DFT results

r²SCAN+rVV10 predicts that cubic calcium magnesium selenide (Ca$_{3}$MgSe$_{4}$) (Pm$\bar{3}$m) has a mean atomic volume of 25 Å3/atom.
r2SCAN meta-GGA gives YFe10Ge2 (Immm) a mean atomic volume of 13 Å3/atom.
r2SCAN meta-GGA gives orthorhombic CaC$_{2}$As$_{2}$ (Pmmm) a mean atomic volume of 19 Å3/atom.
r2SCAN meta-GGA predicts that cubic Pa-U-Os compound PaUOs$_{4}$ (F$\bar{4}$3m) has a mean atomic volume of 18 Å3/atom.
r2SCAN meta-GGA predicts that trigonal gadolinium indium oxide (GdIn$_{3}$O$_{6}$) (P$\bar{3}$m1) has a mean atomic volume of 14 Å3/atom.
r2SCAN meta-GGA gives tetragonal Fe-Ag-Al compound FeAgAl$_{2}$ (P4/mmm) a mean atomic volume of 14 Å3/atom.
r²SCAN+U gives triclinic magnesium palladium titanium oxide (Mg$_{3}$Pd$_{5}$Ti$_{3}$O$_{19}$) (P$\bar{1}$) a mean atomic volume of 11 Å3/atom.
r2SCAN meta-GGA gives tetragonal Ta-Rh-Zn compound TaRhZn (P4/nmm) a mean atomic volume of 15 Å3/atom.
r2SCAN meta-GGA predicts that tetragonal calcium silver oxide (Ca$_{4}$AgO$_{5}$) (I4/m) has a mean atomic volume of 13 Å3/atom.
r2SCAN meta-GGA gives TaRh3Ge3 (Pm) a mean atomic volume of 16 Å3/atom.
r2SCAN meta-GGA gives trigonal copper zinc germanide (Cu$_{2}$ZnGe$_{2}$) (P$\bar{3}$m1) a mean atomic volume of 17 Å3/atom.
r2SCAN meta-GGA predicts that orthorhombic vanadium iron silicide (V$_{4}$Fe$_{3}$Si) (Fmm2) has a mean atomic volume of 12 Å3/atom.
r²SCAN+rVV10 gives In3NbS6 (Cm) a mean atomic volume of 23 Å3/atom.
r2SCAN meta-GGA predicts that orthorhombic HfMoFeCo$_{3}$Al$_{2}$ (Pmm2) has a mean atomic volume of 13 Å3/atom.
r2SCAN meta-GGA gives monoclinic In$_{3}$SbS$_{4}$ (P2$_{1}$/m) a mean atomic volume of 26 Å3/atom.
r²SCAN+rVV10 gives trigonal silver platinum selenide (AgPtSe$_{2}$) (P$\bar{3}$) a mean atomic volume of 20 Å3/atom.
r²SCAN+rVV10 gives rhombohedral Mn$_{2}$GeTaSe$_{6}$ (R$\bar{3}$m) a mean atomic volume of 22 Å3/atom.
r²SCAN+rVV10 gives cubic tantalum oxide (TaO) (Pm$\bar{3}$m) a mean atomic volume of 12 Å3/atom. In experiments on TaO (Fm-3m), the volume is 10.81 Å³/atom (diffraction).
r2SCAN meta-GGA gives monoclinic magnesium scandium sulfide (MgSc$_{2}$S$_{4}$) (C2/m) a mean atomic volume of 21 Å3/atom. Measurements on MgSc2S4 (Fd-3m) find a volume of 21.43 Å³/atom (diffraction).
r2SCAN meta-GGA gives post-aragonite BaCO$_{3}$ a mean atomic volume of 13 Å3/atom. In experiments on BaCO3 (Pnma), the volume is 15.23 Å³/atom (diffraction).
r²SCAN+rVV10 predicts that NiSn2Te3 (P63/mmc) has a mean atomic volume of 30 Å3/atom.
r²SCAN+U gives monoclinic magnesium vanadium oxide (Mg$_{9}$V$_{16}$O$_{25}$) (C2/m) a mean atomic volume of 10 Å3/atom.
r2SCAN meta-GGA predicts that orthorhombic strontium calcium silver fluoride (SrCaAgF$_{5}$) (Cmcm) has a mean atomic volume of 15 Å3/atom.
r²SCAN+rVV10 predicts that monoclinic CuMnOSe (P2$_{1}$/m) has a mean atomic volume of 16 Å3/atom.